Relaxed structures from a DFT study of AlN (P63mc) with Ga on 2.78% of the Al sites (1.3×10²¹ cm⁻³); periodic array of neutral dopants, at the undoped r2SCAN lattice

They can include metastable forms, forms that only their symmetry keeps from distorting, and reference structures, such as a clean host or a free molecule. Many lattices were held, and may come from another functional.

A doped cell (35 Al, 1 Ga and 36 N atoms), relaxed in r2SCAN on the undoped crystal's lattice:
72
Lattice="4.6606 -8.0724 0 -9.3212 0 0 0 0 -9.9581" pbc="T T T"
Al -4.661 -0.897 -9.951
Ga -4.662 -6.278 -9.941
Al -1.547 -6.278 -9.947
Al 1.546 -6.279 -9.947
Al -6.218 -3.582 -9.948
Al -3.103 -3.582 -9.948
Al 0 -3.588 -9.95
Al -7.765 -0.903 -9.948
Al -1.557 -0.904 -9.947
N 0 -3.589 -8.05
N -4.661 -0.898 -8.05
N -4.662 -6.28 -7.985
N -1.555 -6.28 -8.047
N 1.554 -6.279 -8.047
N -6.213 -3.589 -8.049
N -3.108 -3.589 -8.048
N -7.768 -0.897 -8.048
N -1.553 -0.897 -8.047
Al 0 -7.177 -7.459
Al -1.554 -4.485 -7.459
Al 1.554 -4.485 -7.459
Al -6.214 -1.794 -7.46
Al -3.108 -1.794 -7.46
Al 0 -1.795 -7.46
Al -3.101 -7.18 -7.445
Al 3.1 -7.18 -7.444
Al -4.661 -4.477 -7.444
N 0 -7.177 -5.561
N -1.553 -4.485 -5.561
N 1.553 -4.485 -5.561
N -6.213 -1.794 -5.562
N -3.108 -1.794 -5.561
N 0 -1.795 -5.561
N -3.103 -7.178 -5.549
N 3.104 -7.178 -5.548
N -4.66 -4.481 -5.549
Al -4.66 -6.279 -4.968
Al -1.551 -6.278 -4.969
Al 1.551 -6.278 -4.969
Al -6.217 -3.586 -4.969
Al -3.104 -3.586 -4.969
Al 0 -3.588 -4.97
Al -7.767 -0.901 -4.97
Al -4.661 -0.898 -4.969
Al -1.554 -0.901 -4.969
N -4.66 -6.279 -3.067
N -1.55 -6.277 -3.073
N 1.55 -6.277 -3.073
N -6.218 -3.586 -3.074
N -3.104 -3.586 -3.073
N 0 -3.588 -3.069
N -7.768 -0.901 -3.074
N -4.661 -0.897 -3.069
N -1.554 -0.901 -3.073
Al -3.103 -7.178 -2.491
Al 0 -7.175 -2.48
Al 3.103 -7.178 -2.491
Al -4.661 -4.48 -2.491
Al -1.554 -4.485 -2.481
Al 1.553 -4.485 -2.481
Al -6.215 -1.795 -2.48
Al -3.107 -1.794 -2.48
Al 0 -1.794 -2.481
N -3.068 -7.198 -0.598
N -0.001 -7.176 -0.58
N 3.066 -7.199 -0.598
N -1.554 -4.485 -0.579
N 1.553 -4.485 -0.579
N -4.66 -4.437 -0.599
N -6.215 -1.794 -0.581
N -3.108 -1.794 -0.581
N 0 -1.793 -0.58
